crystal	symmetry	case	method	remark	result	observed
cubic aluminum antimonide (AlSb)	Pa-3	-	r2SCAN	doubtful: it includes the strain energy of another functional's geometry	formation energy -0.12 eV/atom	AlSb (F-43m): formation enthalpy = -50.4 kJ/mol, or -0.2612 eV/atom (298 K, tabulated standard enthalpy)
NbWTe3S	-	2D form	WC	-	work function 5.03 eV	-